{"formula": "Rb3Sb2Br9", "sg": "P-3m1, trigonal", "expt.": "optical gap 2.48 eV", "xc": "r2SCANh", "calculated direct band gap [eV]": 2.52}
{"formula": "rock-salt LiH", "xc": "PBEsol", "calculated direct band gap [eV]": 2.73}
{"formula": "KEuSiS4", "sg": "P21, monoclinic", "xc": "r2SCAN+rVV10", "Eu spin moment [μB]": 6.34}
{"formula": "B1 RbF", "expt.": "refractive index 1.39 (rocksalt, single crystal)", "xc": "HSEsol", "remark": "of the electrons alone, at long wavelengths", "refractive index": 1.42, "birefringence Δn": 0.000}
{"formula": "skutterudite LaRu4P12", "xc": "HSEsol", "average volume per atom [Å³/atom]": 15.0}
{"formula": "Na3WO4Cl", "sg": "P4/nmm, tetragonal", "case": "using the r²SCAN-relaxed structure", "xc": "G₀W₀@r2SCAN", "calculated direct band gap [eV]": 7.73}
{"formula": "D022 NbAl3", "sg": "I4/mmm", "xc": "optB88-vdW", "ΔH_f [eV/atom]": -0.42}
{"formula": "rock-salt RbCl", "sg": "Fm-3m, cubic", "expt.": "band gap 8.2 eV (rocksalt, 80 K, direct, Γ15(3/2)-Γ1 interband threshold, optical absorption)", "xc": "B3LYP", "calculated bandgap energy [eV]": 6.33}
{"formula": "Cs2CO3", "sg": "P21/c, monoclinic", "expt.": "formation enthalpy -1139.7 kJ/mol, or -1.9687 eV/atom (298 K)", "xc": "B3LYP", "remark": "it relaxed far from the starting structure", "ΔH_f [eV/atom]": -1.83}
{"formula": "Ca2CuO3", "sg": "Immm, orthorhombic", "expt.": "Debye temperature 521 K (single crystal, calorimetric, heat capacity)", "xc": "revPBE", "speed of sound for longitudinal waves [km s⁻¹]": 6.61, "shear sound velocity [km s⁻¹]": 3.71, "θ_Debye [K]": 507}
{"formula": "HgCl2", "sg": "Pnma", "expt.": "volume 27.37 Å³/atom (diffraction)", "xc": "PBEsol", "remark": "it relaxed far from the starting structure", "average volume per atom [Å³/atom]": 28.1}
{"formula": "L21 Rh2MnSn", "expt.": "volume 15.20 Å³/atom (diffraction)", "xc": "rev-vdW-DF2", "average volume per atom [Å³/atom]": 15.2}
{"formula": "tetragonal U3Si", "case": "using the r²SCAN-relaxed structure", "expt.": "formation enthalpy -22 kcal/mol (298 K)", "xc": "RPA", "ΔH_f [eV/atom]": -0.38}
{"formula": "HgTe", "sg": "F-43m", "case": "on the r2SCAN+rVV10 structure", "expt.": "bulk modulus 42.3 GPa (zincblende)", "xc": "RPA", "bulk modulus [GPa]": 44}
{"formula": "alpha-CsCl", "sg": "Pm-3m, cubic", "expt.": "CsCl (Pm-3m): highest zone-centre phonon 101 cm⁻¹ (film, far-infrared transmission)", "xc": "r2SCAN+D4", "remark": "without LO-TO splitting", "highest-frequency Γ mode without LO–TO splitting [1/cm]": 98}
{"formula": "orthorhombic FeSe2", "expt.": "a = 4.8, b = 5.782, c = 3.583 Å (diffraction, on the paper's own axes)", "xc": "r2SCAN+rVV10", "a [Å]": 4.765, "lattice parameter b [Å]": 5.739, "lattice constant c [Å]": 3.569}
{"formula": "paraelectric SbSI", "sg": "Pnma, orthorhombic", "expt.": "SbSI (phase not stated): refractive index 3.8 (greatest principal value)", "xc": "revPBE+D3", "remark": "of the electrons alone, at long wavelengths", "refractive index": 3.40, "birefringence Δn": 0.848}
{"formula": "delta-Y2S3", "sg": "P21/m", "case": "on the r2SCAN structure", "expt.": "band gap 2.58 eV (monoclinic)", "xc": "G₀W₀@HSE06", "calculated direct band gap [eV]": 3.07}
{"formula": "KEuGeS4", "sg": "P21, monoclinic", "xc": "r2SCAN+rVV10", "remark": "without LO-TO splitting", "highest-frequency Γ mode without LO–TO splitting [1/cm]": 408}
{"formula": "SbAs", "sg": "R3m, rhombohedral", "expt.": "band gap 0 eV (metallic, no gap)", "xc": "LAK", "remark": "it relaxed far from the starting structure", "calculated bandgap energy [eV]": 0.00}
{"formula": "cadmoindite (CdIn2S4)", "expt.": "static permittivity 17", "xc": "HSE06+D3", "static relative permittivity": 11.7}
{"formula": "BGO (Bi4Ge3O12)", "expt.": "electronic permittivity 4.335 (cubic eulytite, single crystal, 300 K, IR reflectivity)", "xc": "B3LYP", "electronic dielectric constant": 3.85}
{"formula": "CrB-type NiB", "expt.": "a = 2.925, b = 7.396, c = 2.966 Å (diffraction, on the paper's own axes)", "xc": "PBE0", "a [Å]": 2.874, "lattice parameter b [Å]": 7.334, "lattice constant c [Å]": 2.970}
{"formula": "CsPbI2Br", "sg": "Pnma, orthorhombic", "case": "geometry: r2SCAN-rVV10", "xc": "LC-ωPBE", "calculated direct band gap [eV]": 6.44}
{"formula": "PbB4O7", "sg": "Pmn21, orthorhombic", "expt.": "a = 10.86, b = 4.463, c = 4.251 Å (293 K, diffraction, on the paper's own axes)", "xc": "BEEF-vdW", "a [Å]": 10.962, "lattice parameter b [Å]": 4.508, "lattice constant c [Å]": 4.298}
{"formula": "xenotime YPO4", "sg": "I41/amd", "xc": "r2SCAN0", "maximum Gamma-point phonon wavenumber with the LO-TO correction [1/cm]": 1229}
{"formula": "tetragonal Mo5Si3", "sg": "I4/mcm", "expt.": "a = 9.642, c = 4.905 Å (W5Si3 type)", "xc": "PBE", "a [Å]": 9.687, "lattice constant c [Å]": 4.916}
{"formula": "C15 ZrMo2", "sg": "Fd-3m", "expt.": "formation enthalpy -17.4 kJ/mol (powder, high-temperature direct synthesis calorimetry)", "xc": "optB86b-vdW", "ΔH_f [eV/atom]": -0.13}
{"formula": "rock-salt MgS", "sg": "Fm-3m, cubic", "case": "using the r²SCAN-relaxed structure", "expt.": "refractive index 2.272 (halite type, at 589 nm)", "xc": "HSE06", "remark": "on the structure from r²SCAN, of the electrons alone, at long wavelengths", "refractive index": 2.23, "birefringence Δn": 0.000}
{"formula": "blue bronze K3Mo10O30", "xc": "rVV10", "total magnetic moment per atom [μB per atom]": 0.00}
{"formula": "CaZnOS", "sg": "P63mc, hexagonal", "xc": "revTPSS", "ΔH_f [eV/atom]": -1.87}
{"formula": "SrHfO3", "sg": "Pnma", "expt.": "SrHfO3 (Pnma): band gap 6.1 eV (film, spectroscopic ellipsometry)", "xc": "RPBE", "calculated direct band gap [eV]": 4.24}